DFT results

With DFT (PBE), we obtain for a neutral O vacancy defect (Vac_O) (site 3 of 4) in Fe2TeSO8F2 in C2 (28-site supercell, all Δμ = 0 relative to the elemental phases) (remark: doubtful: it includes the strain energy of another functional's geometry) a defect formation enthalpy ΔH_f of 2.0 eV.
Calculations on beta-trisilicon tetranitride with DFT-LDA (remark: doubtful: it includes the strain energy of another functional's geometry) yield an E_f of -1.6 eV atom⁻¹. Experimentally, it has a formation enthalpy of -828 kJ/mol (powder, 298.15 K, fluorine combustion calorimetry).
Calculations on the (10-10) surface plane of η-MgZn2 (4.5 Å thick film) with SevenNet-0 (machine-learned potential) yield a surface energy of 0.8 J/m2.
With DFT-LDA, we obtain for the (11-20) surface of Ge3C in P-6m2 (9.0 Å film) (remark: doubtful) a vacuum work function of 4.6 eV.
With DFT (PBE), we obtain for the (0 0 1) surface plane of B20 manganese silicide (6.8 Å thick film) a vacuum work function of 4.3 eV.
With DFT (PBE), we obtain for the (010) surface of Na2Zn2S3 in P21/c (7.1 Å film) an ionization potential of 4.8 eV.
With DFT (PBEsol), we obtain for Li4Se3S in P3m1 a frequency of the highest optical mode at Γ in the computed cell of 343.8 1/cm and a ΔE_mix vs. P63/mmc LiS and P63/mmc LiSe of 8.679 meV per atom.
Calculations on FeCoPtPdNi8 in Pm with DFT (PBE) yield a net magnetic moment μ of 0.9 μ_B/atom.